When TlTi5Se8 (C2/m) (at 2 GPa) is calculated with GGA-PBE, the lattice constant a is 18.68 Å, the lattice constant b is 3.536 Å, the lattice constant c is 9.107 Å, the density is 6.126 g/cm³, the mean distance to the nearest neighbour is 2.590 Å and the shortest distance from Tl to its first shell of neighbours is 3.424 Å. In experiments on TlTi5Se8 (C2/m), a = 18.773, b = 3.583, c = 9.107 Å (diffraction, on the paper's own axes).
We ran GGA-PBE on Ga3AlSb3As (Amm2) (+2.4% (001) biaxial strain) and found that its lattice constant a is 4.415 Å, its lattice constant b is 8.847 Å, its lattice constant c is 11.92 Å, its density is 4.824 g/cm³, its mean distance to the nearest neighbour is 2.620 Å and its shortest distance from Sb to its first shell of neighbours is 2.663 Å.